Simulation summary

When Tl2Hg3Ge2Se8 in C2 is calculated with HSE06, the calculated minimum direct band gap is 2.43 eV.
We ran r2SCAN on Cs2TlF5 in C2/m and found that its enthalpy of formation is -2.6 eV atom⁻¹.
Experimentally, CoS2 (pyrite, Pa-3) has an ordered moment of 0.9 μB (for Co, 2 K) and a saturation moment per atom of 0.27 μB. We ran PBEsol on CoS2 in C2/m (remark: the magnetic order is undecided) and found that its maximum local magnetic moment is 0.43 Bohr magnetons, its μ_0M is 0.05 T, its unsigned degree of spin polarisation at E_F is 20 % and its energy by which FM order is favored over the best competing order is 1 meV per magnetic atom.
When Na2SeO3 in P63 is calculated with PBE, the magnetic moment is 0.0 μB per atom.
When LiV3Os4 in Im-3m is calculated with r2SCAN, the shear modulus is 149 GPa and the E is 380 GPa.
Experiment gives KOH (P21/c) a volume of 14.04 Å³/atom (diffraction). We ran r2SCAN on KOH in P4/nmm and found that its V/N is 13 Å³/atom.
When the (100) surface of NbMo2Al in P42/mmc is calculated with r2SCAN, the specific surface energy is 2.8 J/m2.
When TlReO4 in I41/amd is calculated with HSE06, the calculated minimum direct band gap is 4.29 eV.
We ran PBE on YMnGa in P4/nmm and found that its V/N is 20 Å³/atom.
We ran r2SCAN+rVV10 on AlPO4 in C2/m and found that its calculated minimum direct band gap is 5.84 eV.
We ran r2SCAN+rVV10 on ScOCl in Pmmn and found that its shear modulus is 27.2 GPa and its E is 66.5 GPa.
We ran r2SCAN on UWO6 in R-3 and found that its shear modulus is 46 GPa and its E is 95 GPa.
We ran r2SCAN on FeCoNi2Be6 in P4/mmm and found that its bulk modulus K is 166 GPa.
We ran r2SCAN on Hf2Ni3Si4 in Cmce and found that its enthalpy of formation is -0.8 eV atom⁻¹.
We ran PBE on CuFeSe2 in P-42m and found that its enthalpy of formation is -0.2 eV atom⁻¹.
We ran PBE on rock-salt YTe in Fm-3m and found that its crystallographic density D_x is 6.13 g/cc, its E_coh per atom is 4.62 eV atom⁻¹ and its N(E_F) is 0.61 per eV per atom.
When ThCuGe in P63/mmc is calculated with r2SCAN, the enthalpy of formation is -0.7 eV atom⁻¹.
When RbV3O6 in C2/m is calculated with r2SCAN+U (remark: the magnetic order is undecided), the magnetic moment is 0.4 μB per atom.
When YMn3FeB in P6/mmm is calculated with r2SCAN, the crystallographic density D_x is 6.16 g/cc, the E_coh per atom is 4.20 eV atom⁻¹ and the N(E_F) is 0.424 per eV per atom.
We ran HSE06 on K7Au2O3I3 in Amm2 and found that its calculated minimum direct band gap is 3.27 eV.
When SBr2 in I41md is calculated with r2SCAN+rVV10, the enthalpy of formation is 0.1 eV atom⁻¹.
We ran r2SCAN+rVV10 on K2Zr(PO4)2 in P-3m1 and found that its crystallographic density D_x is 2.75 g/cc and its E_coh per atom is 5.73 eV atom⁻¹.
Experiment gives LiPO3 (monoclinic, P2/c) a formation enthalpy of -1254.8 kJ/mol (298 K). We ran HSE06 on LiPO3 in I-42d and found that its enthalpy of formation is -2.4 eV atom⁻¹.
When La2SnGe2 in P4/mbm is calculated with PBEsol, the V/N is 26 Å³/atom.
When Mg2NiGa in Fm-3m is calculated with r2SCAN, the V/N is 16 Å³/atom.
When Sr2IrSi3 in P6/mmm is calculated with r2SCAN, the V/N is 23 Å³/atom.
When Li3BiS4 in I-42m is calculated with HSE06, the calculated minimum direct band gap is 2.18 eV, the crystallographic density D_x is 3.32 g/cc and the energy relative to the most stable decomposition products is 127 meV per atom.
When Na3Mn2Cl8 in C2/c is calculated with a study of an altermagnet's splitting in HSE06 (with r2SCAN's k-mesh correction) (remark: from a coarse k-mesh), the HSE06-calculated average altermagnetic (AM) splitting of opposite-spin bands is 0.022 eV.
When CsFe2P2 in I4/mmm (no spin) is calculated with r2SCAN, the V/N is 20 Å³/atom.
As measured, Fe3Si (Fm-3m) has a volume of 11.34 Å³/atom (diffraction). When Fe3Si in P63/mmc is calculated with r2SCAN, the V/N is 11 Å³/atom.
We ran HSE06 on BaCaPb in Pnma and found that its calculated minimum direct band gap is 0.67 eV.
When CuNi3O6 in R3 is calculated with r2SCAN, the maximum local magnetic moment is 1.33 Bohr magnetons, the μ_0M is 0.13 T, the unsigned degree of spin polarisation at E_F is 100 % and the energy by which FM order is favored over the best competing order is -24 meV per magnetic atom.